Computed values

B<sub>4</sub>P<sub>3</sub>N [Imm2] ((010)-plane biaxial strain: +2%) was studied in DD-RSH-CAM, where its calculated E<sub>g</sub> (direct) equals 1.261 eV. CdHg<sub>2</sub>Zn<sub>2</sub>Se<sub>5</sub> [I-4m2] ((001)-plane biaxial strain: -2%) was studied in HSE06, where its calculated E<sub>g</sub> (direct) equals 0.923 eV. Within AFQMC, RbLiZnO<sub>2</sub> [I-4m2] is found to have a crystal binding energy relative to isolated atoms of 3.595 eV atom⁻¹. RbYSTe [R3m] (on the lattice of CsYSTe) was studied in HSE06 (remark: without LO-TO splitting), where its highest phonon wavenumber at q = 0 (without LO–TO splitting) equals 231 1/cm. Within PET-MAD-S 1.6 (machine-learned potential), ZnSiAsSb [Cc] (remark: without LO-TO splitting) is found to have a highest phonon wavenumber at q = 0 (without LO–TO splitting) of 366 1/cm. Nb<sub>6</sub>Mo [C2/m] was studied in GFN1-xTB (tight binding), where its compression modulus equals 109 GPa. Ta<sub>2</sub>Ge [I4/mmm] was studied in PET-MAD-S 1.6 (machine-learned potential), where its mean atomic volume equals 17.2 Å³/atom. YScN2 [P3m1] was studied in TM (remark: doubtful: it includes the strain energy of another functional's geometry), where its enthalpy of formation equals -1.88 eV atom⁻¹. Within BLYP, NbNiCuIn [F-43m] is found to have an enthalpy of formation of 0.06 eV atom⁻¹. Within HSE06, PbZn<sub>3</sub>Te<sub>4</sub> [R3m] is found to have a calculated E<sub>g</sub> (direct) of 1.857 eV. Within PBEsol, potassium hexafluoroarsenate [R-3] is found to have a mean atomic volume of 14.6 Å³/atom. Experiment gives it a volume of 14.17 Å³/atom (291 K, diffraction). BaSrPt<sub>2</sub>Ge<sub>6</sub> [Amm2] was studied in HSE06, where its mean atomic volume equals 21.0 Å³/atom.